Simulation summary

compound & symmetry & system & method & result & expt. \\
\hline
SnGeO4 & Pmn21, #31 & - & PBE & lattice parameter a 3.082 Å; b 9.329 Å; c-axis length 4.631 Å & - \\
GaAl5N6 & Cm, #8 & - & PBE & lattice parameter a 11.49 Å; b 3.144 Å; c-axis length 7.433 Å & - \\
Hf3NbC4 & R-3m & P substituting for C (next to 6 Hf), 1 in 16 & r2SCAN & lattice parameter a 3.279 Å; c-axis length 32.13 Å; ⟨d⟩ from the doped site to its 6 NNs 2.450 Å; change in cell volume per atom 2.640 % & - \\
Al2PAs & P-4m2, #115 & tellurium-on-phosphorus substitution (TeP), substituted fraction x = 1/8 & PBE & lattice parameter a 3.999 Å; c-axis length 5.645 Å; ⟨d⟩ from the doped site to its 4 NNs 2.714 Å; change in cell volume per atom 1.883 % & - \\
Mg3Al2O6 & R3m & Ag substituting for Mg (site 2 of 3), 1 in 12 & PBEsol & lattice parameter a 3.149 Å; c-axis length 40.94 Å; ⟨d⟩ from the doped site to its 4 NNs 2.145 Å; change in cell volume per atom 1.380 % & - \\
Y2TaNbO8 & C2, #5 & lanthanum-on-yttrium substitution (LaY) (site 2 of 2), substituted fraction x = 1/4 & r2SCAN & lattice parameter a 7.102 Å; b 11.11 Å; c-axis length 5.105 Å; ⟨d⟩ from the doped site to its 8 NNs 2.461 Å; change in cell volume per atom 3.103 % & - \\
CeRu2Si2 & I4/mmm, #139 & nickel-on-silicon substitution (NiSi), with 10% nickel & PBEsol & lattice parameter a 4.144 Å; c-axis length 9.555 Å; ⟨d⟩ from the doped site to its 5 NNs 2.423 Å; change in cell volume per atom -0.960 % & - \\
RbKH2 & R-3m & Na substituting for K, 1 in 7 & PBE & lattice parameter a 4.097 Å; c-axis length 20.14 Å; ⟨d⟩ from the doped site to its 6 NNs 2.709 Å; change in cell volume per atom -2.647 % & - \\
luzonite AlGa3As4 & P-43m & Sn substituting for Ga, 1 in 12 & PBEsol & lattice parameter a 5.733 Å; ⟨d⟩ from the doped site to its 4 NNs 2.642 Å; change in cell volume per atom 2.329 % & - \\
Cd2SnS3 & P-3m1, #164 & - & r2SCAN & lattice parameter a 3.948 Å; c-axis length 9.639 Å & - \\
CdZnO2 & P3m1, #156 & indium-on-cadmium substitution (InCd) (site 2 of 2), substituted fraction x = 1/8 & PBEsol & lattice parameter a 3.374 Å; c-axis length 11.19 Å; ⟨d⟩ from the doped site to its 4 NNs 2.057 Å; change in cell volume per atom -0.249 % & - \\
2H-copper gallium oxide & P63/mmc, #194 & - & LDA & lattice parameter a 2.936 Å; c-axis length 11.28 Å; theoretical density 6.519 g/cm³; average nearest-neighbour interatomic distance 1.855 Å; shortest interatomic distance 1.817 Å & CuGaO2 (R-3m): density = 6.034 g/cm³ (X-ray) \\
CdZn2S2Se & Imm2, #44 & - & PBE & lattice parameter a 3.995 Å; b 4.025 Å; c-axis length 17.26 Å & - \\
Heusler VCo2Sn & - & - & PBEsol & lattice parameter a 5.935 Å; theoretical density 9.133 g/cm³; average nearest-neighbour interatomic distance 2.570 Å; shortest interatomic distance 2.570 Å & a = 5.96 Å (L2_1 Heusler) \\
Si5C4Ge & Cm & N substituting for C (site 4 of 4), 8.33% N & r2SCAN & lattice parameter a 10.74 Å; b 3.167 Å; c-axis length 7.992 Å; ⟨d⟩ from the doped site to its 4 NNs 1.938 Å; change in cell volume per atom -0.628 % & - \\
LaYAl2O6 & R32, #155 & - & r2SCAN & lattice parameter a 5.317 Å; c-axis length 12.90 Å & - \\
Ni2Al5 & P63/mmc, #194 & cobalt-on-nickel substitution (CoNi) (9-fold site), substituted fraction x = 1/8 & r2SCAN & lattice parameter a 7.744 Å; c-axis length 7.433 Å; ⟨d⟩ from the doped site to its 9 NNs 2.418 Å; change in cell volume per atom -0.326 % & - \\
SrSi & Cmcm & - & LDA & lattice parameter a 4.703 Å; b 11.15 Å; c-axis length 3.968 Å; theoretical density 3.694 g/cm³; average nearest-neighbour interatomic distance 2.820 Å; shortest interatomic distance 2.448 Å & a = 4.83, b = 11.33, c = 4.04 Å (diffraction, on the paper's own axes), density = 3.49 g/cm³ (X-ray) \\
inverse perovskite strontium lithium hydride & Pm-3m, #221 & - & PBEsol & lattice parameter a 3.758 Å & a = 3.836 Å (293 K, X-ray powder diffraction) \\
orthorhombic germanium monosulfide & Pnma, #62 & silver-on-germanium substitution (AgGe), with 6.25% silver & rev-vdW-DF2 & lattice parameter a 10.52 Å; b 3.673 Å; c-axis length 4.312 Å; ⟨d⟩ from the doped site to its 3 NNs 2.528 Å; change in cell volume per atom 0.037 % & - \\
In4Ga4As7Sb & Amm2, #38 & - & PBEsol & lattice parameter a 4.200 Å; b 8.387 Å; c-axis length 23.77 Å & - \\
CdHgSSe & R3m & In substituting for Hg, under -1.5% of biaxial strain in the (0001) plane (on the ordered crystal's own axes), 1 in 7 & PBEsol & lattice parameter a 4.174 Å; c-axis length 21.06 Å; ⟨d⟩ from the doped site to its 4 NNs 2.528 Å; change in cell volume per atom 0.406 % & - \\
InAlAsSb & R3m, #160 & - & PBEsol & lattice parameter a 3.885 Å; c-axis length 20.95 Å; theoretical density 6.157 g/cm³; average nearest-neighbour interatomic distance 2.734 Å; shortest interatomic distance 2.585 Å & - \\
SiC & Cm & Al substituting for Si (site 5 of 5), 1 in 15 & r2SCAN & lattice parameter a 10.50 Å; b 3.042 Å; c-axis length 7.789 Å; ⟨d⟩ from the doped site to its 3 NNs 1.975 Å; change in cell volume per atom 1.394 % & - \\